First-principles data

Crystal & Space group & Case & Method & Result & measured \\
\hline
RbSbO$_2$F$_2$ & P4/mbm & - & HSE06 & formation energy per atom -2.09 eV/atom & - \\
manganese orthosilicate (Mn$_2$SiO$_4$) & Fddd & - & r2SCAN+U & formation energy per atom -2.51 eV/atom & Mn2SiO4 (Pnma): formation enthalpy -1730.5 kJ/mol (298 K) \\
BaB$_2$O$_3$F$_2$ & P321 & - & r2SCAN & density 4.71 g/cm³; energy above the lowest-energy combination of other phases 55 meV atom⁻¹; atomization energy per atom 6.24 eV/atom & - \\
Ruddlesden–Popper Mn$_2$Ca$_3$O$_7$ & Cmc2$_1$ & - & r2SCAN+U & V/N 11.1 A^3/atom & volume 11.10 Å³/atom (298 K, diffraction) \\
PtRhGe & P$\bar{6}$2m & - & r2SCAN & elastic shear modulus 35 GPa; Young modulus 98 GPa & - \\
Cu$_4$Zr$_3$Si$_4$ & Immm & - & r2SCAN & magnetic moment 0.00 μ_B/atom & - \\
IrAgF$_6$ & R$\bar{3}$ & - & r2SCAN+rVV10 & magnetic moment 0.25 μ_B/atom & - \\
CuLiP$_2$N$_4$ & I$\bar{4}$ & - & AFQMC on cohesion (with the RPA's size correction) & cohesive energy from auxiliary-field quantum Monte Carlo 4.57 eV/atom; correlation fraction of the cohesive energy (E$_{coh}$^corr/E$_{coh}$) 50 % & - \\
silicon nitride imide (Si$_2$N$_3$H) & Cmc2$_1$ & - & HSE06 & formation energy per atom -1.02 eV/atom & - \\
Ni$_5$PuH$_6$ & P3m1 & - & r2SCAN & computed electronic band gap 0.00 eV & - \\
ordered W$_{0.5}$Mo$_{0.5}$Cl$_3$ & P1 & - & r2SCAN+rVV10 & density 4.58 g/cm³; energy above the lowest-energy combination of other phases 5 meV atom⁻¹; atomization energy per atom 3.93 eV/atom & - \\
AuAgI$_2$ & C2/m & - & r2SCAN+rVV10 & V/N 32.7 A^3/atom & - \\
NO2 & R3m & start: HSE06 & GW (G0W0 from HSE06) & computed electronic band gap 3.96 eV & - \\
orthorhombic barium hydride & - & - & PBE & formation energy per atom -0.51 eV/atom & formation enthalpy -179 kJ/mol (298 K) \\
YCrO4 & I41/amd & - & r2SCAN+U+rVV10 & magnetic moment 0.17 μ_B/atom & - \\
MgRbP & P4/nmm & - & PBE & density 2.85 g/cm³; energy above the lowest-energy combination of other phases -125 meV atom⁻¹; atomization energy per atom 2.55 eV/atom & - \\